Computed values

Compound  Symmetry  System  Theory  Remark  Result  expt.
mercury zinc telluride HgZnTe2  I-42d  external pressure of 4.5 GPa  PBEsol  -  theoretical direct gap E_g,dir 0.418 eV  -
Li3VSe2Te2  Cmm2  -  HISS  -  conduction-band effective mass 2.03 m0  -
MgYCuZn  F-43m  on the lattice of MgScCuZn  HSE06  -  density of electronic states g(E) within roughly 0.2 eV on either side of the Fermi level 0.430 states/eV per atom; Fermi-surface average of v_F 5.976 10⁵ m/s  -
Al2CTe  I-42d  -  HSE06  -  theoretical band gap 1.41 eV  -
rock-salt SiC  Fm-3m  -  HSE06  -  theoretical band gap 0.00 eV  SiC (6H): band gap = 3.02 eV (below 5 K)
YTlGeCl6  P312  -  mBEEF  -  E_form -1.75 eV/atom  -
Mg3Cd3S5Se  P3m1  -  PET-OMAD-S (machine-learned potential)  -  G_Hill 15.39 GPa; polycrystalline Young's modulus (Hill) 42.27 GPa; single-crystal elastic constant C11 77.75 GPa; single-crystal elastic constant C12 48.72 GPa; single-crystal elastic constant C13 41.22 GPa; single-crystal elastic constant C33 82.79 GPa  -
intermetallic NbPtIn  F-43m  -  PET-OMat-S (machine-learned potential)  -  G_Hill 57.66 GPa; polycrystalline Young's modulus (Hill) 152.8 GPa; single-crystal elastic constant C11 210.0 GPa; single-crystal elastic constant C12 113.8 GPa; single-crystal elastic constant C44 65.08 GPa; ν (Hill average) 0.325  -
Bi3S3O2  I4/mmm  -  HSE06+D3(BJ)  -  volume 19.8 Å³/atom  volume = 20.31 Å³/atom (diffraction)
intermetallic BaMgZn2Ga2  P-3m1  -  PBEsol  -  volume 21.5 Å³/atom  -
tantalum aluminum carbide Ta3AlC  Cmcm  -  PET-OMAD-S (machine-learned potential)  -  E_form -0.51 eV/atom  -
Rb3TeO3F3  R3  -  PBEsol  -  volume 19.0 Å³/atom  -
ZrW2Mo2C5  P3m1  on the lattice of TaW2Mo2C5  HISS  -  theoretical band gap 0.00 eV  -
bcc barium  -  +3% biaxial (001) strain at constant perpendicular cell length  mBEEF  -  theoretical band gap 0.00 eV  unstrained Ba (Im-3m): band gap = 0 eV (a metal, no gap)
cesium rubidium sodium fluoride CsRb2NaF4  Imm2  -  PBEsol  -  theoretical band gap 5.06 eV  -
strontium osmium oxide SrOs2O6  P-31m  -  HSE12  -  theoretical band gap 0.32 eV  -
TiSiC2  P63mc  (10-10)-plane biaxial strain: -4.5%  PBEsol+DMFT  -  theoretical band gap 1.10 eV  -
barium palladium germanide BaPdGe3  I4mm  -  HISS  -  density of electronic states g(E) within roughly 0.2 eV on either side of the Fermi level 0.310 states/eV per atom  -
iron gallium antimonide Fe3GaSb2  P6/mmm  -  MACE-MPA-0 (machine-learned potential)  -  G_Hill 57.64 GPa; polycrystalline Young's modulus (Hill) 146.7 GPa; single-crystal elastic constant C11 174.6 GPa; single-crystal elastic constant C12 84.14 GPa; single-crystal elastic constant C13 54.69 GPa; single-crystal elastic constant C33 233.9 GPa  -
Gd2CN2O2  P-3m1  -  HSE06  -  maximum local spin moment 6.855 Bohr magnetons  -
SrSnSO6  P312  -  PET-OMat-S (machine-learned potential)  -  G_Hill 54.97 GPa; polycrystalline Young's modulus (Hill) 140.0 GPa; single-crystal elastic constant C11 242.1 GPa; single-crystal elastic constant C12 108.2 GPa; single-crystal elastic constant C13 44.00 GPa; single-crystal elastic constant C33 127.0 GPa  -
intermetallic HfZr2  P6/mmm  (0001)-plane biaxial strain: -0.5%  r²SCAN  without LO-TO splitting  top zone-centre optical mode 163 cm^-1  -
cerium lithium germanide CeLiGe  P63/mmc  -  HISS  doubtful: the run may have ended in a false, metastable or unconverged electronic or spin state  volume 21.5 Å³/atom  -
yttrium indium oxide Y3InO  Pm-3m  -  PBEsol  -  E_form -1.54 eV/atom  -